Calculations on Zr₃Ga₂ (space group P4/mbm) with PET-MAD-S 1.6 (machine-learned potential) yield a mean atomic volume of 20.0 A^3/atom. Measurements on it find a volume of 19.94 Å³/atom (diffraction). Calculations on Y₂Fe₁₇C₃ (space group R3̄m) with PET-OMat-S (machine-learned potential) yield a mean atomic volume of 12.2 A^3/atom. Calculations on silicon-XII with vdW-DF-C09 yield a mean atomic volume of 18.3 A^3/atom. When Si (Fd-3m) is measured, the volume is 20.02 Å³/atom (diffraction). With rigid-ion Morse (force field), we obtain for rutile tin dioxide (Imma symmetry before relaxation) a mean atomic volume of 12.0 A^3/atom. When SnO2 (P42/mnm) is measured, the volume is 11.92 Å³/atom (diffraction). Calculations on Pb2ZrTiO6 (space group R3m) (-0.5% biaxial strain in the (0001) plane) with r²SCAN yield a mean atomic volume of 13.4 A^3/atom. With rigid-ion Morse (force field), we obtain for Mg2ZnO3 (space group P-6m2) (-1.2% uniaxial strain along [1-100]) a mean atomic volume of 11.1 A^3/atom. Calculations on zinc thiogallate (space group R3m) with MACE-MPA-0+D3(BJ) (machine-learned potential) yield a mean atomic volume of 19.9 A^3/atom. With PET-MAD-S 1.6 (machine-learned potential), we obtain for HfTi₂N₃ (space group I4/mmm) (biaxially strained by +1.5% in the (001) plane) a mean atomic volume of 10.6 A^3/atom.